1. CrOF2 in P4/mmm: LAK (remark: not the ground state; doubtful: it includes the strain energy of another functional's geometry) formation energy -2.54 eV/atom
2. PbGe3O8 in C2/m, fixed SnGe3O8 cell: HSE06@PBE theoretical smallest direct gap 2.611 eV
3. In2Al2P3Sb in R3m, -3% biaxial strain in the (11-20) plane: r2SCAN meta-GGA density of states within about 0.2 eV of the Fermi level 0.051 states/eV per atom, energy relative to the unstrained cell 19.45 meV/atom, mean in-plane stress, positive in tension -4.173 GPa
4. AgCu in P4/mmm, -0.75% uniaxial strain along [110]: PET-OMat-S (machine-learned potential) volume 14.8 Å³/atom
5. Pd3TeSSe4 in P3m1: r2SCAN meta-GGA theoretical band gap 0.00 eV
6. indium tungsten oxide In6WO12 in R-3, ε_biax = -0.75% in the (11-20) plane: GGA-PBEsol volume 12.3 Å³/atom [measured: unstrained In6WO12 (R-3): volume = 12.19 Å³/atom (diffraction)]
7. Mo2ReS4Se2 in P3m1: HSE06+D3(BJ) density of states within about 0.2 eV of the Fermi level 0.262 states/eV per atom
8. sodium lead iodide Na2PbI4 in Imma, Imma ordered phase, 46% dissimilar pairs: GGA-PBEsol volume 37.7 Å³/atom
9. titanium tin sulfide TiSn3S8 in P3m1, ε_[1-100] = -1%, uniaxial: r2SCAN+D3(BJ) energy relative to the unstrained cell 0.978 meV/atom, uniaxial stress, positive in tension -1.325 GPa
10. titanium tin oxide TiSn3O8 in Immm, ε_biax = +2% in the (001) plane: HSE06 hybrid DFT theoretical band gap 3.44 eV
11. Cd3PbSe2Te2 in Fmm2: GGA-PBEsol formation energy -0.38 eV/atom
12. In4Al2P5As in P3m1: GGA-PBEsol electron effective mass 0.08 m_e
13. cadmium arsenide CdAs2 in I4_122: HSE06 hybrid DFT theoretical band gap 0.97 eV [measured: band gap = 1.0 eV (298 K)]
14. Pt3Ni4 intermetallic in Immm, without spin polarization: GGA-PBEsol volume 12.4 Å³/atom
15. orthorhombic MnCoSi, ε_[010] = +1%, uniaxial: r2SCAN meta-GGA magnetic moment 1.32 μB/atom
16. orthorhombic UB2C: PET-OMat-S (machine-learned potential) volume 10.7 Å³/atom
17. C10H4Br4N2 in Cc, at a pressure of 4 GPa: PET-MAD-S 1.6+D3(BJ) (machine-learned potential) volume 12.5 Å³/atom [measured: C10H4Br4N2 (Cc) at ambient pressure: volume = 15.21 Å³/atom (110 K, diffraction)]
18. HfSiTe in P4/nmm: GGA-PBEsol density of states within about 0.2 eV of the Fermi level 0.192 states/eV per atom, shear modulus (Hill average) 45.95 GPa, Young's modulus (Hill average) 108.8 GPa, elastic constant C11 196.7 GPa, elastic constant C12 53.04 GPa, elastic constant C13 42.10 GPa
19. Ca3ZnO in Pm-3m: HSE06 hybrid DFT (remark: doubtful) shear modulus (Hill average) 37.04 GPa, Young's modulus (Hill average) 88.55 GPa, elastic constant C11 83.19 GPa, elastic constant C12 31.08 GPa, Poisson's ratio (Hill average) 0.195, longitudinal speed of sound in a polycrystal 5.757 km/s
20. scandium chromium aluminum oxide ScCr2AlO6 in R3: GGA-PBEsol shear modulus (Hill average) 106.8 GPa, Young's modulus (Hill average) 276.4 GPa, elastic constant C11 368.1 GPa, elastic constant C12 170.8 GPa, elastic constant C13 155.4 GPa, elastic constant C33 323.2 GPa
21. scandium niobium vanadium oxide Sc2NbVO8 in I-4m2: MACE-MPA-0 (machine-learned potential) volume 12.8 Å³/atom
22. α-Ga2O3 in R-3c, ε_biax = +1.2% in the (10-10) plane: GFN1-xTB (tight binding) volume 10.6 Å³/atom [measured: unstrained Ga2O3 (C2/m): volume = 10.44 Å³/atom (273 K, diffraction)]
23. SrCaFeH6 in F-43m: RPA@r2SCAN formation energy -0.53 eV/atom
24. Sc5Ag4Cd in P4/mmm: MACE-MPA-0 (machine-learned potential) shear modulus (Hill average) 33.61 GPa, Young's modulus (Hill average) 86.90 GPa, elastic constant C11 96.27 GPa, elastic constant C12 55.52 GPa, elastic constant C13 57.49 GPa, elastic constant C33 95.91 GPa
25. Co3CuAl3 in R3m, +3% uniaxial strain along [0001]: HSE06 hybrid DFT theoretical band gap 0.00 eV
26. CaZnAsH in R-3m: GGA-PBEsol theoretical smallest direct gap 1.675 eV
27. tantalum phosphide TaP in Cmcm: HSE06 hybrid DFT (remark: doubtful: it includes the strain energy of another functional's geometry) formation energy -0.71 eV/atom
28. C14H14N4O4 in P-1, ε_biax = +3% in the (001) plane: r2SCAN+D3(BJ) volume 9.3 Å³/atom [measured: unstrained C14H14N4O4 (P-1): volume = 9.93 Å³/atom (298 K, diffraction)]
29. barium nickel niobium oxide Ba3NiNb2O9 in P-3m1, ε_[11-20] = -0.75%, uniaxial: CHGNet 0.3.0 (machine-learned potential) volume 14.1 Å³/atom
30. Ti7Sn intermetallic in I4/mmm, fixed V7Sn cell: GGA-PBEsol density of states within about 0.2 eV of the Fermi level 1.128 states/eV per atom, elastic constant C11 275.3 GPa, elastic constant C12 132.5 GPa, elastic constant C13 235.8 GPa, elastic constant C33 239.8 GPa, elastic constant C44 70.02 GPa
31. titanium chromium arsenide TiCrAs2 in Pmc2_1: GGA-PBEsol density of states within about 0.2 eV of the Fermi level 0.720 states/eV per atom, spin polarisation near the Fermi level -9.33 %, largest spin moment on one atom 1.996 μB
32. Pt3CuNiAl3 in I4mm, +2% biaxial strain in the (100) plane: r2SCAN meta-GGA lattice constant c 14.80 Å, density 11.43 g/cm³, mean distance to the nearest neighbour 2.531 Å, shortest distance from Ni to its first shell of neighbours 2.534 Å, longest distance from Ni to its first shell of neighbours 2.890 Å, strain normal to the (100) plane -1.591 %